First-principles data

1. Al$_{2}$AsPO$_{8}$ (P222): PBE+D3(BJ) lattice parameter a 4.802 Å, lattice parameter b 5.052 Å, cell parameter along the c axis 7.238 Å, theoretical density 2.722 g/cc, average nearest-neighbor distance 1.684 Å
2. Sb (P4/mmm): WC computed bandgap energy 0.0 eV [experimental value: Sb (amorphous): band gap 0.1 eV]
3. Ni$_{2}$AuAg (C2/m), AFM, alternating (010) planes: PBE computed bandgap energy 0.0 eV
4. AsF$_{5}$ (I4/m): rev-vdW-DF2 (remark: doubtful) V/N 13 Å3/atom [experimental value: AsF5 (P63/mmc): volume 15.42 Å³/atom (diffraction)]
5. Rb$_{2}$Pt$_{3}$S$_{4}$ (Fmmm): SevenNet-0 (machine-learned potential) ΔE$_{f}$ -0.7 eV/atom
6. SnGe (F-43m): PW91 V/N 30 Å3/atom
7. TaVO$_{5}$ (I4mm), at 6 gigapascals: PBEsol volume strain ε$_{V}$ -3.926 %
8. Tl$_{2}$ZnZrS$_{4}$ (C2/m), under biaxial strain of +3% in the (001) plane: PET-MAD-S 1.6 (machine-learned potential) total energy per atom referenced to zero strain 6.205 meV atom⁻¹, average in-plane stress (σ$_{xx}$ + σ$_{yy}$)/2 (tensile > 0) 1.382 GPa
9. Mg$_{2}$PBr (R3m), under biaxial strain of -1% in the (11$\bar{2}$0) plane: PBE cell parameter along the c axis 21.21 Å, theoretical density 2.365 g/cc, average nearest-neighbor distance 2.502 Å, smallest first-neighbour distance of magnesium 2.388 Å, longest Mg–X distance (X = first-shell neighbor) 2.484 Å, strain component in the direction normal to (11$\bar{2}$0) 0.692 %
10. delta-MoN (P63mc), +1% biaxial strain in the (0001) plane: PBEsol lattice parameter a 5.737 Å, cell parameter along the c axis 5.582 Å, theoretical density 9.182 g/cc, average nearest-neighbor distance 2.134 Å, smallest first-neighbour distance of molybdenum 2.121 Å, longest Mo–X distance (X = first-shell neighbor) 2.208 Å [experimental value: unstrained MoN (hexagonal): density 9.18 g/cm³ (theoretical density); unstrained MoN (hexagonal, P63mc): a = 5.725, c = 5.608 Å (superstructure cell with doubled axes)]
11. GeSiO$_{4}$ (I$\bar{4}$), -2% axial strain in the [100] direction: PBE (remark: doubtful) directionally averaged hole effective mass (harmonic mean) 6.748 m₀
12. HfCrN$_{2}$ (P$\bar{6}$m2), in the unit cell of HfTiN$_{2}$: PBEsol (remark: without LO-TO splitting) top zone-centre optical mode 605 cm-1
13. In$_{2}$GaAlN$_{4}$ (P3m1), at 12 gigapascals: GW (G0W0@PBE) computed smallest direct gap 1.463 eV
14. PdAgCuBi (P3m1): PBEsol theoretical density 11.02 g/cc, average nearest-neighbor distance 2.698 Å, lattice parameter a 3.223 Å, cell parameter along the c axis 8.154 Å, average distance from the Bi site to its 12 nearest neighbors 3.030 Å
15. Eu$_{2}$Au$_{5}$C$_{4}$ (Fmmm): PBE+U lattice parameter a 5.927 Å, lattice parameter b 10.67 Å, cell parameter along the c axis 11.75 Å
16. Sr$_{2}$CoVO$_{6}$ (P4/mmm): LDA density of states N(E) averaged over approximately E$_{F}$ ± 0.2 eV 0.433 states/eV per atom, near-E$_{F}$ spin polarization -59.85 %, largest atomic spin magnetic moment 1.488 μ_B